We ran rev-vdW-DF2 on bismuth trioxide (Fd-3m) (+1% biaxial strain parallel to (111)) and found that its volume is 18.0 Å3/atom. When unstrained Bi2O3 (P-421c) is measured, the volume is 16.88 Å³/atom (diffraction).
We ran PBE+D3(BJ) on TiSn3Se8 (P-3m1) (+1% uniaxial strain along [1-100]) and found that its volume is 24.5 Å3/atom.
We ran TPSS on CsCl-type TaRu and found that its volume is 15.7 Å3/atom. In the lab, it shows a volume of 16.19 Å³/atom (diffraction).
When CoAuAs2S2 (P21) is calculated with DFT (PBE), the volume is 17.3 Å3/atom.
When HfTaSi2 (R-3m) is calculated with DFT (PBEsol), the volume is 17.5 Å3/atom.
When cubic dimagnesium stannide is calculated with PBE+D3(BJ), the volume is 25.3 Å3/atom. Experimentally, it has a volume of 25.80 Å³/atom (diffraction).
When VMo2Si6 (Fmmm) (-1.5% biaxial strain parallel to (100)) is calculated with DFT (PBE), the volume is 13.0 Å3/atom.
When CaFCl (P4/nmm) (-1.5% biaxial strain parallel to (001)) is calculated with MACE-MPA-0 (machine-learned potential), the volume is 17.3 Å3/atom. When unstrained CaFCl (P4/nmm) is measured, the volume is 17.23 Å³/atom (diffraction).
We ran PET-OMAD-S (machine-learned potential) on CdZnO2 (R3m) and found that its volume is 13.8 Å3/atom.
We ran PET-OMat-S+D3(BJ) (machine-learned potential) on titanium disulphide (I-42d) (at p = 1.5 GPa) and found that its volume is 22.1 Å3/atom. In experiments on TiS2 (C2/m) at ambient pressure, the volume is 39.12 Å³/atom (diffraction).
We ran DFT (r2SCAN) on zinc-blende indium monoantimonide (F-43m) (at p = 8 GPa) and found that its volume is 30.8 Å3/atom. When InSb (F-43m) at ambient pressure is measured, the volume is 34.12 Å³/atom (diffraction).
When Fe2Pd3Ag3 (P4mm) is calculated with EAM (force field), the volume is 14.9 Å3/atom.